Simulation summary

L12 PtNi3 (space group Pm-3m), at 8 GPa; DFT-PBE; a-axis length: 3.612 angstrom; crystallographic density Dx: 13.08 g/cm3; ⟨dNN⟩: 2.554 angstrom; shortest bond length from Ni to its first coordination sphere: 2.554 angstrom; longest Ni–X distance (X = first-shell neighbor): 2.554 angstrom; relative volume variation: -3.462 %; vs experiment: PtNi3 (L1_2, Pm-3m) at ambient pressure: a = 3.65 Å
lithium niobite (LiNbO2), (0001) in-plane biaxial strain of +3%; DFT (LDA) (remark: without LO-TO splitting); top zone-centre optical mode: 683 1/cm
WMo2N3 (space group Cmc2_1), (001) in-plane biaxial strain of -0.75%; DFT-PBEsol; electronic DOS in a window of about ±0.4 eV centered on the Fermi energy: 0.453 states/eV per atom; E(ε) − E(0): 2.709 meV atom⁻¹; average in-plane stress (tensile positive): -5.560 GPa
SiSn (space group P3m1); DFT-r2SCAN; electronic DOS in a window of about ±0.2 eV centered on the Fermi energy: 0.150 states/eV per atom
GaScN2 (space group Cm); DFT-PBE; V/N: 13.1 Å3/atom
B1 PbS, (001) in-plane biaxial strain of +1%; RPBE; V/N: 28.6 Å3/atom; vs experiment: unstrained PbS (Fm-3m): volume 25.86 Å³/atom (120 K, diffraction)
Na3Co3GeO8 (space group P2/m); SevenNet-l3i5 (machine-learned potential); GH: 43.72 GPa; VRH Young's modulus: 115.8 GPa; ν_VRH: 0.324; longitudinal wave velocity of the polycrystalline aggregate: 5.980 km s⁻¹; S-wave velocity of the polycrystalline material: 3.050 km s⁻¹; Debye temperature ΘD from the average sound velocity: 464.4 K
L12 AuCu3, 16 GPa; DFT-PBEsol; a-axis length: 3.621 angstrom; crystallographic density Dx: 13.55 g/cm3; ⟨dNN⟩: 2.561 angstrom; shortest bond length from Cu to its first coordination sphere: 2.561 angstrom; longest Cu–X distance (X = first-shell neighbor): 2.561 angstrom; relative volume variation: -7.395 %; vs experiment: AuCu3 (L1_2, Pm-3m) at ambient pressure: a = 3.75 Å
Fe6CoPt (space group P4/mmm); PET-OMat-S (machine-learned potential); bulk modulus K: 165 GPa
La2FeAlO6 (space group R-3), uniaxially strained by -4.5% along [0001]; TPSS; net magnetic moment μ: 0.10 μB/atom
Ge3Si3N8 (space group P-6); DFT-PBE (remark: doubtful); directionally averaged hole effective mass (harmonic mean): 4.796 m_e
InTlBi2 (space group P3m1); DFT-PBEsol; V/N: 39.1 Å3/atom